ordered HfPdSi0.5Ge1.5 (Amm2) | HSE12s+SOC | density of states within about 0.2 eV of the Fermi level 0.236 states/eV per atom
CrB-type NbB (Cmcm), +0.75% biaxial strain in the (001) plane | rSCAN | density of states within about 0.2 eV of the Fermi level 0.239 states/eV per atom | mean Fermi velocity 5.974 10⁵ m/s | energy relative to the unstrained cell 2.216 meV/atom | mean in-plane stress, positive in tension 4.207 GPa
FeTe (iron telluride) (I4/m) | r2SCAN meta-GGA | magnetic moment 1.5 μB/atom
TaSn2Sc3Ca3O14 (P321), pressurized to 12 GPa | GGA-PBEsol | volume 13 Å³/atom
FeLaC2 (Cc) | PET-OMat-S (machine-learned potential) (remark: without LO-TO splitting) | highest zone-center phonon 1217 cm-1
Pt3Rh4 (Imm2) | RPA@r²SCAN (remark: doubtful: it includes the strain energy of another functional's geometry) | formation energy 0.0 eV/atom
Ni5Ge (C2/m) | r2SCAN meta-GGA | density of states within about 0.2 eV of the Fermi level 0.948 states/eV per atom | spin polarisation near the Fermi level -54.39 % | largest spin moment on one atom 0.448 μB
GeBr4 (germanium tetrabromide) (C2/c), pressurized to 8 GPa | MACE-MPA-0+D3(BJ) (machine-learned potential) | volume 25 Å³/atom [measured: GeBr4 (P21/c) at ambient pressure: volume = 34.68 Å³/atom (93 K, diffraction)]
CaSr2NP (Imma), constrained to the Sr2CaNAs lattice | r2SCAN meta-GGA | electron effective mass 0.25 m_e
CoV5Si2 (P-4m2) | GGA-PBEsol | volume 12 Å³/atom
FeGaIn (Pmmm), spins alternating (001) planes | GGA-PBEsol | lattice constant a 2.754 Å | lattice constant b 4.065 Å | lattice constant c 4.525 Å | density 7.881 g/cm³ | mean distance to the nearest neighbour 2.519 Å
MgP4O8 (P-1) | HSE06 hybrid DFT | volume 13 Å³/atom